CrAlGe [F222]
functional: r2SCAN with spin–orbit coupling
spin magnetisation: 0.14 T
experimental value: CrAlGe (TiSi2 type, Fddd): saturation moment per atom = 0.137 μB (5 K, spontaneous moment)

NbCo7 [Fm-3m]
functional: r2SCAN with spin–orbit coupling
spin magnetisation: 1.22 T

MgVFe4 [F-43m]
functional: r2SCAN with spin–orbit coupling
spin magnetisation: 1.02 T

MnFeGe [P-3m1]
functional: r2SCAN with spin–orbit coupling
spin magnetisation: 0.50 T

TiMnAs [P-62m]
functional: r2SCAN with spin–orbit coupling
spin magnetisation: 0.20 T

SrInMoF6 [P-31c]
functional: r2SCAN with spin–orbit coupling
spin magnetisation: 0.21 T

Fe2CrGe [F-43m]
functional: r2SCAN with spin–orbit coupling
spin magnetisation: 0.46 T

HfMn2Al5 [I4/mmm]
functional: r2SCAN with spin–orbit coupling
spin magnetisation: 0.54 T

MnFeCoGe [F-43m]
functional: r2SCAN with spin–orbit coupling
spin magnetisation: 1.03 T
experimental value: saturation moment per atom = 1.05 μB (polycrystal, 3 K, vibrating sample magnetometry)

Sc2Co21B6 [Fm-3m]
functional: r2SCAN with spin–orbit coupling
spin magnetisation: 1.16 T

V6AlGe [Pm-3]
functional: r2SCAN with spin–orbit coupling
spin magnetisation: 0.26 T

Fe5Co3 [Im-3m]
functional: r2SCAN with spin–orbit coupling
spin magnetisation: 2.44 T

Th6Mn23-type Zr6Fe23
functional: r2SCAN with spin–orbit coupling
spin magnetisation: 1.46 T

AgInCr4Se8 [F-43m]
functional: r2SCAN with spin–orbit coupling
spin magnetisation: 0.45 T

CrFeSb [F-43m]
functional: r2SCAN with spin–orbit coupling
spin magnetisation: 0.23 T

Ti4MnCo [P4/mmm]
functional: r2SCAN with spin–orbit coupling
spin magnetisation: 0.50 T

Fe2RhSn [F-43m]
functional: r2SCAN with spin–orbit coupling
spin magnetisation: 1.16 T

Na6CrH8 [Fm-3m]
functional: r2SCAN with spin–orbit coupling
spin magnetisation: 0.23 T

Co2Zn [C2/m]
functional: r2SCAN with spin–orbit coupling
spin magnetisation: 1.12 T

FeGe (iron germanide) [I4/mmm]
functional: r2SCAN with spin–orbit coupling
spin magnetisation: 0.95 T
experimental value: FeGe (B20, P213): saturation moment per atom = 0.5 μB (bulk, field-saturated helimagnet)

eta-W3Fe3C
functional: r2SCAN with spin–orbit coupling
spin magnetisation: 1.02 T

MoCr3Ga2C2 [P3m1]
functional: r2SCAN with spin–orbit coupling
spin magnetisation: 0.20 T

SrCoZn [Imma]
functional: r2SCAN with spin–orbit coupling
spin magnetisation: 0.23 T

NbMnB4 [P6/mmm]
functional: r2SCAN with spin–orbit coupling
spin magnetisation: 0.63 T